Calculated properties

When monoclinic SbB7N8 in Cm is calculated with PBE+D3(BJ), the a is 16.65 Å, the length of lattice vector b is 2.559 Å, the c lattice constant is 8.739 Å, the ρ_calc is 2.824 g/cm3, the average nearest-neighbor distance is 1.488 Å and the conventional unit cell angle β is 102.1 °.
We ran PBEsol on hexagonal Co3Ti3Ge2Si in P-6 and found that its a is 6.033 Å, its c lattice constant is 3.726 Å, its ρ_calc is 6.982 g/cm3, its average nearest-neighbor distance is 2.397 Å, its d_min(Si–first shell) is 2.289 Å and its distance from Si to its farthest first-shell neighbor is 2.558 Å.
When rhombohedral Al2SeS in R3m (at a pressure of 6 GPa) is calculated with PBE+D3(BJ), the a is 3.536 Å, the c lattice constant is 22.48 Å, the ρ_calc is 3.377 g/cm3, the average nearest-neighbor distance is 2.340 Å and the avg. NN distance at the Al site (4 neighbors) is 2.383 Å.
When trigonal MoSTe in P-3m1 (biaxially strained by +1.6% in the (0001) plane) is calculated with PBE+D3(BJ), the a is 3.372 Å, the c lattice constant is 12.85 Å, the ρ_calc is 6.708 g/cm3, the average nearest-neighbor distance is 2.527 Å, the d_min(Mo–first shell) is 2.433 Å and the distance from Mo to its farthest first-shell neighbor is 2.714 Å.
We ran PBEsol on orthorhombic SnGeSi2O8 in Imm2 (biaxially strained by +2% in the (010) plane) and found that its a is 6.288 Å, its length of lattice vector b is 6.276 Å, its c lattice constant is 5.863 Å, its ρ_calc is 5.390 g/cm3, its average nearest-neighbor distance is 1.826 Å and its d_min(O–first shell) is 1.775 Å.
When orthorhombic Al3Ru2Ti3 in Pmm2 (uniaxial strain ∥ [100]: +0.8%) is calculated with PBE, the a is 3.202 Å, the length of lattice vector b is 4.334 Å, the c lattice constant is 8.699 Å, the ρ_calc is 5.870 g/cm3, the average nearest-neighbor distance is 2.627 Å and the d_min(Al–first shell) is 2.551 Å.
When monoclinic Al2B3N4As in Cm (at a pressure of 4.5 GPa) is calculated with rev-vdW-DF2, the a is 21.81 Å, the length of lattice vector b is 2.910 Å, the c lattice constant is 3.421 Å, the ρ_calc is 3.325 g/cm3, the average nearest-neighbor distance is 1.549 Å and the avg. NN distance at the As site (2 neighbors) is 1.907 Å.
When monoclinic AlGaO3 in C2/m (biaxially strained by -0.75% in the (001) plane) is calculated with PBEsol, the a is 12.02 Å, the length of lattice vector b is 2.977 Å, the c lattice constant is 5.743 Å, the ρ_calc is 4.806 g/cm3, the average nearest-neighbor distance is 1.807 Å and the d_min(Ga–first shell) is 1.937 Å.
In the lab, ZnSiN2 (Pna21) shows a = 5.246, b = 6.28, c = 5.022 Å (powder XRD, on the paper's own axes). We ran PBEsol on orthorhombic ZnSiN2 in Pna21 and found that its a is 5.240 Å, its length of lattice vector b is 6.241 Å, its c lattice constant is 5.029 Å, its ρ_calc is 4.906 g/cm3, its average nearest-neighbor distance is 1.815 Å and its d_min(N–first shell) is 1.741 Å.
When GeSi5N8 in Pm (-1% biaxial strain in the (001) plane) is calculated with PBEsol, the a is 7.601 Å, the length of lattice vector b is 2.909 Å, the c lattice constant is 7.727 Å, the ρ_calc is 3.625 g/cm3, the average nearest-neighbor distance is 1.736 Å and the d_min(Ge–first shell) is 1.795 Å.
We ran PBEsol on monoclinic Mo5W in P2/m and found that its a is 2.717 Å, its length of lattice vector b is 4.437 Å, its c lattice constant is 7.675 Å, its ρ_calc is 11.91 g/cm3, its average nearest-neighbor distance is 2.711 Å and its conventional unit cell angle β is 90.08 °.
We ran PBEsol on MgZn3S4 in P3m1 and found that its a is 3.833 Å, its c lattice constant is 12.58 Å, its ρ_calc is 3.617 g/cm3 and its average nearest-neighbor distance is 2.332 Å.